Mg2P2Sr (space group No. 164) (+2.4% uniaxial strain parallel to [0001]) was studied in HSE, where its computed VBM–CBM gap equals 2.1 eV.
SbTiZr (space group No. 139) was studied in GGA-PBEsol, where its V/N equals 20 Å3/atom.
Cu2InPd (space group No. 123) was studied in SCAN, where its formation energy equals -0.2 eV/atom.
Within r²SCAN, rock-salt CsF (space group Fm-3m) is found to have a computed VBM–CBM gap of 6.1 eV. Experiment gives it a band gap of 9.9 eV.
tetragonal HfO2 (-3.6% isotropic strain within the (001) plane) was studied in r²SCAN, where its lattice parameter a equals 3.433 Å, its c-axis lattice parameter equals 5.274 Å, its D_calc equals 11.25 g/cm³, its nearest-neighbor distance averaged over all atoms equals 2.014 Å, its min. O–1NN distance equals 2.014 Å and its maximum distance from O to its first-shell neighbors equals 2.014 Å. Experiment gives unstrained HfO2 (phase not stated) a density of 10.108 g/cm³ (X-ray diffraction).
HgP2Rb4 (space group No. 166) was studied in r2SCAN+SOC, where its conduction-band effective mass equals 0.31 m_0.
Within PET-OMAD-S (machine-learned potential), Ba3SrIn4N4 (space group I4mm) is found to have an isotropic shear modulus μ (Hill approximation) of 13.30 GPa, an E_VRH of 36.83 GPa, a frequency of the highest optical mode at Γ in the computed cell of 559.0 cm⁻¹, a ΔH_mix relative to SrInN (P4/nmm) and BaInN (P4/nmm) of 13.99 meV per atom, a Poisson's ratio from the Hill-averaged bulk and shear moduli of 0.384 and a longitudinal sound speed in the polycrystalline material of 3.377 km/s.
AlCsH4 (space group No. 216) was studied in HSE, where its formation energy equals -0.2 eV/atom. Measurements on AlCsH4 (phase not stated) find a formation enthalpy of -164.8 kJ/mol, or -0.2847 eV/atom (single crystal).
rutile NbO2 (space group P42/mnm) (on the lattice of MoO2) was studied in MACE-MPA-0 (machine-learned potential), where its lowest optical phonon frequency at Γ (imaginary shown as negative) equals -65.99 cm⁻¹.
Within r²SCAN, CdO (space group No. 225) (-1.5% isotropic strain within the (110) plane) is found to have a lowest optical phonon frequency at Γ (imaginary shown as negative) of 254.9 cm⁻¹.
Within HSE, CuLa2Ni2 (space group No. 71) is found to have a computed VBM–CBM gap of 0.0 eV.
Within r²SCAN, Nb2V3Zn (space group No. 38) is found to have a mean separation ⟨d⟩ between niobium and its 8 closest neighbors of 2.716 Å.
Al3AsPSb (space group No. 21) was studied in GGA-PBEsol, where its longitudinal sound speed in the polycrystalline material equals 5.740 km/s, its polycrystalline transverse sound velocity equals 3.206 km/s and its θD^el equals 368.9 K.
Within BEEF-vdW, HfSc2Te4 (space group No. 65) (+2% isotropic strain within the (001) plane) is found to have a mean density of states in a window of roughly ±0.2 eV centred on EF of 0.681 states/eV per atom, a strain-induced change in total energy of 6.492 meV per atom and a direction-averaged in-plane stress σip (positive for tension) of 1.764 GPa.
Within PET-OMat-S (machine-learned potential), ordered Zr2Ni2Al0.5Ga0.5Sb (space group No. 82) is found to have a K0 of 122 GPa.
Within MS-PBEl, antiperovskite InLa3O (space group No. 221) is found to have a V/N of 26 Å3/atom.